Computed values

orthorhombic ordered Hf$_{0.25}$Zr$_{0.25}$Ti$_{0.5}$N (Pmmm, #47), (100) in-plane biaxial strain of -1.2%
functional: PBEsol
lattice constant a: 3.129 Å
lattice constant b: 4.331 Å
lattice constant c: 6.142 Å
density: 8.408 g/cm³
mean distance to the nearest neighbour: 2.166 Å
shortest distance from Hf to its first shell of neighbours: 2.165 Å

Al4Se3S (P3m1), -1% uniaxial strain along [11-20]
functional: PBE+D3(BJ)
lattice constant a: 3.682 Å
lattice constant c: 16.19 Å
density: 3.313 g/cm³
mean distance to the nearest neighbour: 2.412 Å
shortest distance from Se to its first shell of neighbours: 2.434 Å
longest distance from Se to its first shell of neighbours: 2.440 Å

monoclinic Ta$_3$VO$_{10}$ (Pm, #6), 12 GPa
functional: LDA
lattice constant a: 6.229 Å
lattice constant b: 3.587 Å
lattice constant c: 7.378 Å
density: 7.643 g/cm³
mean distance to the nearest neighbour: 1.844 Å
shortest distance from V to its first shell of neighbours: 1.671 Å

rhombohedral SnPbSTe (R3m, #160), 1.5 GPa
functional: rev-vdW-DF2
lattice constant a: 4.314 Å
lattice constant c: 21.02 Å
density: 7.140 g/cm³
mean distance to the nearest neighbour: 2.979 Å
change in volume: -2.943 %

In3Al2As2Sb3 (Imm2), -2% uniaxial strain along [001]
functional: PBE
lattice constant a: 4.466 Å
lattice constant b: 4.485 Å
lattice constant c: 30.80 Å
density: 4.917 g/cm³
mean distance to the nearest neighbour: 2.667 Å
shortest distance from In to its first shell of neighbours: 2.690 Å

tetragonal ordered Hf$_{0.5}$Zr$_{0.5}$NbO$_4$ (P$\bar{4}$m2, #115), (001) in-plane biaxial strain of -3%
functional: PBE
lattice constant a: 3.478 Å
lattice constant c: 10.52 Å
density: 7.613 g/cm³
mean distance to the nearest neighbour: 2.023 Å
shortest distance from Nb to its first shell of neighbours: 2.008 Å
longest distance from Nb to its first shell of neighbours: 2.012 Å

MnP-type NiSi (Pnma, #62), (001) in-plane biaxial strain of +1.6%
functional: PBEsol
lattice constant a: 5.199 Å
lattice constant b: 3.406 Å
lattice constant c: 5.415 Å
density: 6.012 g/cm³
mean distance to the nearest neighbour: 2.277 Å
shortest distance from Si to its first shell of neighbours: 2.277 Å
experiment: NiSi (Pnma): a = 5.173, b = 3.338, c = 5.605 Å (diffraction, on the paper's own axes); unstrained NiSi (B31 (MnP type), Pnma): density = 5.86 g/cm³

monoclinic ordered Ga$_{1.5}$Al$_{1.5}$N$_2$As (Cm, #8)
functional: PBE
lattice constant a: 17.95 Å
lattice constant b: 3.425 Å
lattice constant c: 5.694 Å
density: 4.706 g/cm³
mean distance to the nearest neighbour: 2.049 Å
β of the conventional cell: 90.40 °